1. tetragonal C₂Cr₂Hf₃N₃ (space group I4mm): PET-OMat-S (machine-learned potential) cell volume per atom 11.1 Å³ per atom
2. paraelectric LiO₃Ta: HSE12s calculated electronic band gap 5.00 eV; vs expt.: LiO3Ta (R3c): band gap = 4.7 eV
3. rhombohedral AgF₆Pt (space group R3̄), +1% [11̄00] uniaxial strain: PET-MAD-S 1.6 (machine-learned potential) cell volume per atom 13.8 Å³ per atom
4. Na2ZnSnSe4 (space group I-42m), at 1 GPa: G0W0+BSE n_BSE(589 nm) 2.824
5. tetragonal Au₆NiPd (space group I4/mmm), under biaxial strain of -2% in the (001) plane: PBEsol density of states within about 0.2 eV of the Fermi energy 0.515 states/eV per atom, energy relative to the unstrained structure 3.771 meV/atom, half-trace of the in-plane stress tensor (compression negative) -1.946 GPa
6. HgI (space group Pm-3m), at 0.5 GPa: rev-vdW-DF2 cell volume per atom 30.3 Å³ per atom; vs expt.: HgI (I4/mmm) at ambient pressure: volume = 34.92 Å³/atom (150 K, diffraction)
7. tetragonal CoFe₃Ir₄ (space group I4/mmm): MACE-MPA-0 (machine-learned potential) cell volume per atom 13.2 Å³ per atom
8. rhombohedral BCuTi (space group R3̄m): r2SCAN-L density of states within about 0.2 eV of the Fermi energy 0.557 states/eV per atom, E − E(P3̄m1) 13.75 meV/atom
9. orthorhombic CoFeMn₅Pt (space group Pmm2): r2SCAN magnetic moment per atom 2.42 μB per atom
10. tetragonal Al₂Co₂CuHfIr₂ (space group P4̄m2): vdW-DF3-opt2 density of states within about 0.2 eV of the Fermi energy 0.366 states/eV per atom
11. tetragonal CuSbSn (space group I4mm): r2SCAN+D3(BJ) cell volume per atom 21.6 Å³ per atom
12. gamma-CMo (space group P6̄m2), under biaxial strain of -0.75% in the (0001) plane: PET-OMAD-S (machine-learned potential) cell volume per atom 10.0 Å³ per atom
13. SiO2 (space group P21): DD-RSH-CAM calculated direct gap Eg,dir 10.80 eV; vs expt.: SiO2 (P42/mnm): optical gap = 8.75 eV (single crystal, 290 K, optical absorption threshold)
14. tetragonal CaMgRb₂Sb₂ (space group P4̄m2), +0.5% [001] uniaxial strain: vdW-DF3-opt2 calculated direct gap Eg,dir 1.107 eV
15. Pb2HfTiO6 (space group Fm-3m): rSCAN hole effective mass (harmonic mean over directions) 0.479 m0
16. tetragonal AlBi₅Y₄ (space group I4/m): HSE06 density of states within about 0.2 eV of the Fermi energy 0.275 states/eV per atom
17. monoclinic Br₂GeI (space group C2/m), under 3 GPa pressure: DD-r2SCANH calculated electronic band gap 3.60 eV
18. monoclinic Al₃InN₃P (space group Cm): PBEsol elastic-constant Debye temperature TD 434.4 K
19. HfZr2Ni4Ge2Si2 (space group Immm): LDA (remark: doubtful: it includes the strain energy of another functional's geometry) ΔEf -0.89 eV atom⁻¹
20. orthorhombic GeNi₂Si₃Ti₄ (space group Amm2): LAK density of states within about 0.2 eV of the Fermi energy 0.515 states/eV per atom
21. orthorhombic ordered K₀.₂₅Na₀.₇₅I (space group Cmmm): LDA cell volume per atom 33.0 Å³ per atom
22. tetragonal MnPd₆V (space group P4/mmm), under 10 GPa pressure: PBEsol magnetic moment per atom 0.58 μB per atom
23. hexagonal LaNiSn (space group P6₃/mmc): HSE06 calculated electronic band gap 0.00 eV; vs expt.: LaNiSn (Pnma): band gap = 0 eV (a metal, no gap)
24. cubic AlIrSrTi (space group F4̄3m): vdW-DF-cx ΔEf -0.17 eV atom⁻¹